DFT results

crystal & symmetry & system & method & calculated E$_{g}$^dir [eV] & measured \\
\hline
rutile tin dioxide & #136 & - & DFT (LDA) & 0.868 & band gap = 3.6 eV (300 K, optical) \\
K$_{4}$HgAs$_{2}$ & #166 & - & DFT (LDA) & 0.863 & - \\
Ba$_{2}$TiSnO$_{6}$ & #25 & uniaxial [001] strain of +0.8% & DFT (r2SCAN) & 3.111 & - \\
Y2C2N4O & C2/c & - & DFT (LDA) & 3.514 & - \\